Calculated properties

Fe₂WO₆ (No. 136), temperature: 300 by Boltzmann equation in r2SCAN+U (remark: without scattering by spins) => κl,avg (300 K, phonon BTE, r2SCAN+U) 7.19 W m⁻¹ K⁻¹, lattice thermal conductivity κl along the lowest-conductivity direction, calculated with r²SCAN+U at room temperature 6.74 W m⁻¹ K⁻¹, ratio of the largest to the smallest principal lattice thermal conductivity at room temperature in r2SCAN with a Hubbard U correction 1.1
Sc₂GeO₅ (No. 15) by Meep, on r2SCAN with the gap of HSE06 => metalens zone efficiency at 365 nm 49.4 %
La₄Co₂Sn₅ (No. 12) by r2SCAN => average volume per atom 26.6 Å³ per atom
Mg2CdTeSe2 (Cmc21) by r2SCAN+rVV10 => calculated min. direct gap 2.45 eV
AgZn6Ga6 (Immm), (010) surface by r2SCAN => surface formation energy 0.37 J/m2
rocksalt GaTe (No. 225) by r2SCAN => logarithmic moment ω_log of the Eliashberg spectral function at the r2SCAN level 9.8 meV, clean-limit London penetration depth (r2SCAN) 34 nm, r2SCAN superconducting coherence length in the clean limit 283 nm, r2SCAN superconducting gap anisotropy on the Fermi surface 24 %, electron–phonon coupling constant times mean square phonon energy in r2SCAN 94 meV²
wurtzite ZnSe (No. 186) by r2SCAN => r2SCAN phonon thermal conductivity in the a direction at room temperature from Boltzmann transport theory 16.62 W m⁻¹ K⁻¹, component of the lattice thermal conductivity tensor along b at room temperature (DFT-r2SCAN, BTE) 16.62 W m⁻¹ K⁻¹, lattice thermal conductivity κL in the c direction at room temperature from the phonon BTE with the r2SCAN functional 17.58 W m⁻¹ K⁻¹, phonon mean-free-path at a normalised accumulated thermal conductivity of 0.5 at room temperature (Peierls–Boltzmann equation, r²SCAN) 105.6 nm, direction-averaged phonon thermal conductivity of the isotopically pure crystal at room temperature from the Boltzmann transport equation with r2SCAN 17.92 W m⁻¹ K⁻¹, r2SCAN BTE 4ph share of heat-carrying phonon scattering at room temperature 16.5 % [experiment: ZnSe (F-43m): thermal conductivity 18 W/(m K) (300 K, CVD material), thermal conductivity 17.31 W/(m K) (295 K, photopyroelectric diffusivity and effusivity)]
Ti3GeC (Cmcm) by r2SCAN => bulk modulus B 167 GPa
Ga₂SnTe (No. 122) by r2SCAN+rVV10 => density 5.42 g/cc, decomposition energy ΔEd (compound minus competing phases) 41 meV atom⁻¹, crystal binding energy relative to isolated atoms 3.15 eV atom⁻¹
Cu₂MnSiS₄ (No. 82) by HSE06 => calculated min. direct gap 2.81 eV
CdCrIO6 (P312) by r2SCAN+U => average volume per atom 12.1 Å³ per atom
low-temperature Ru₂Ge₃ by Boltzmann equation in r2SCAN => relative coherence contribution to the lattice thermal conductivity at room temperature (BTE, r2SCAN) 20.62 %, κph anisotropy (most conductive over least conductive direction) at room temperature in r2SCAN 1.35, lattice thermal conductivity along the least conductive direction at room temperature (r2SCAN) 2.37 W m⁻¹ K⁻¹, r2SCAN average phonon linewidth-to-frequency ratio at room temperature 1.6 %, r2SCAN BTE lattice thermal conductivity at room temperature, averaged over x, y and z 2.71 W m⁻¹ K⁻¹
Ga₂Se₅ (No. 12), start: r²SCAN by G0W0@r2SCAN => minimum over k of Ec(k) − Ev(k) in r2SCAN-based G0W0 2.38 eV, Eg,dir − Eg (G0W0 on r2SCAN) 0.38 eV
Gd₂OSe₂ (No. 62) by Meep, on r2SCAN with the gap of HSE06 => 365 nm extinction ratio as a wire-grid polarizer 6.1 dB, transmittance of the wire-grid polariser at a wavelength of 365 nm 87 %
YPd2Ge (Pnma) by r2SCAN => elastic shear modulus 46 GPa, Young modulus 123 GPa
Cu₃GaS₄ (No. 121), temperature: 300, mass of: Ga, mass: 165.0 by Boltzmann equation in r2SCAN, with Ga's mass set to 165 => r²SCAN BTE mode-averaged phonon linewidth normalized by frequency at room temperature with mass substitution on one element 1.02 %, coherence fraction κC/(κP + κC) at room temperature from r2SCAN BTE calculations with one element's mass modified 0.75 %, r2SCAN BTE 4ph share of heat-carrying phonon scattering at room temperature with mass substitution on one element 18.3 %, phonon mean free path at 50% cumulative lattice thermal conductivity at room temperature (BTE, r2SCAN, one element's mass changed) 223.2 nm